DFT results

[MACE-MPA-0 (machine-learned potential)] MgNiO2 (R-3m), +2.4% equibiaxial strain in (0001): V/N = 10.0 Å^3/atom
[GLLB-SC] ordered Ge0.5Si0.5O2 (Imm2) (remark: doubtful): directional harmonic mean hole mass ⟨1/mh*⟩⁻¹ = 2.593 m₀
[TPSS] Bi2CaPb (P4/mmm), [100] axis strained uniaxially by +1%: V/N = 30.6 Å^3/atom
[DFT-LDA] AlNi (R-3m): density of electronic states g(E) within roughly 0.2 eV on either side of the Fermi level = 0.386 states/eV per atom, average electron speed at the Fermi level = 6.505 10⁵ m/s
[DFT (PBE)] lambda-manganese(IV) oxide: magnetic moment = 1.00 μB/atom
[PBE+U] CaO6PbTi2 (Pmm2) (remark: doubtful: it relaxed to a cell whose proportions differ from the given one's by over 8%): directional harmonic mean hole mass ⟨1/mh*⟩⁻¹ = 1.545 m₀
[DFT (PBEsol)] S2SeZn3 (P31m): conduction-band effective mass = 0.15 m₀
[DFT (PBEsol)] N4TaV3 (R-3m), external pressure of 1.5 GPa: V/N = 9.0 Å^3/atom
[DFT-LDA] platinum(IV) sulfide (P-3m1), [1-100] axis strained uniaxially by +1.6% (remark: without LO-TO splitting): ω_max(Γ) = 336 cm-1 [measured: PtS2 (P-3m1): highest zone-centre phonon = 343 cm⁻¹ (film, Raman)]
[DFT (PBE)] zinc(II) oxide (F-43m) (remark: without LO-TO splitting): ω_max(Γ) = 359 cm-1 [measured: ZnO (P63mc): highest zone-centre phonon = 551.7 cm⁻¹ (single crystal, 10 K, inelastic neutron scattering)]
[RPBE] AlAs4Ga6P3 (R3m), -1% equibiaxial strain in (0001): directional harmonic mean hole mass ⟨1/mh*⟩⁻¹ = 0.210 m₀
[DFT (PBEsol)] Au4Ni3 (Cm), FM spin arrangement: density of electronic states g(E) within roughly 0.4 eV on either side of the Fermi level = 1.155 states/eV per atom, spin polarization around the Fermi energy = -36.35 %, maximum site-projected spin moment = 0.468 μ_B